Formula & Symmetry & System & experiment & Functional & Remark & Theoretical minimum vertical band gap [eV] \\
\hline
CuPt-type InGaAs2 & - & +2.4% biaxial strain parallel to (0001) & unstrained Ga0.5In0.5As (alloy, F-43m): band gap = 0.81 eV & DFT-PBEsol & doubtful: the gap is so narrow that the bands may be crossed or inverted & 0.110 \\
luzonite-type Ga3AlAs4 & - & -1.2% biaxial strain parallel to (001) & Ga0.75Al0.25As (alloy, F-43m): band gap = 1.81 eV (film, 300 K, direct, reflectivity) & WC & - & 0.799 \\
alpha-quartz SiO2 & P3221, #154 & -1% biaxial strain parallel to (0001) & unstrained SiO2 (P42/mnm): optical gap = 8.75 eV (single crystal, 290 K, optical absorption threshold) & HSE06@PBE & - & 7.877 \\
wurtzite AlN & - & 6 GPa & AlN (wurtzite, P63mc) at ambient pressure: band gap = 6.0 eV (300 K) & GW (G0W0@PBEsol) & - & 5.880 \\
InBN2 & P3m1, #156 & 6 GPa & - & GW (G0W0@PBE) & - & 1.550 \\
Pb4SeTe3 & R-3m, #166 & - & - & DFT-HSE06 & - & 1.153 \\
Sn4S7Se & P3m1 & +1.5% uniaxial strain along [0001] & - & PBEsol+D3(BJ) & - & 1.050 \\
SrCd2PAs & P4mm, #99 & - & - & DFT-PBEsol & - & 0.685 \\